With DFT-PBEsol, we obtain for monoclinic GdSiO [C2/m] (+1% strain applied along the [11-20] axis) a longest Si bond length in the first coordination shell of 2.406 angstrom and a mean transverse strain ε_trans of -0.271 %. With optPBE-vdW, we obtain for trigonal NbTi4ZrN6 [P3m1] a ΔHf of -1.73 eV atom⁻¹. With r2SCAN+D3(BJ), we obtain for t-Se (under 6 GPa) an atomic volume of 22.0 Å³/atom. Experiment gives Se (P3121) at ambient pressure a volume of 27.26 Å³/atom (diffraction). Calculations on Sc2InAlN4 [P3m1] with DD-PBE0 yield a calculated band-gap energy of 3.05 eV. With PET-OMAD-S (machine-learned potential), we obtain for cubic RhNb3 [Pm-3n] a G_VRH of 73.00 GPa, a VRH-averaged elastic modulus E of 193.3 GPa, an elastic stiffness coefficient c11 of 320.4 GPa, an elastic stiffness coefficient c12 of 114.1 GPa, an elastic stiffness coefficient c44 of 57.76 GPa and a Hill-averaged Poisson ratio of 0.324. With optB88-vdW, we obtain for Hf3Se4Te2 [P-3m1] a near-Fermi-level density of states (DOS, window half-width ≈ 0.2 eV) of 0.202 states/eV per atom. With rVV10, we obtain for NbAlN2 [P3m1] a near-Fermi-level density of states (DOS, window half-width ≈ 0.2 eV) of 0.492 states/eV per atom and an average Fermi velocity of 2.871 10⁵ m/s. With DFT (r2SCAN), we obtain for tetragonal Si7Ge [I-42m] a calculated min. direct gap of 0.881 eV.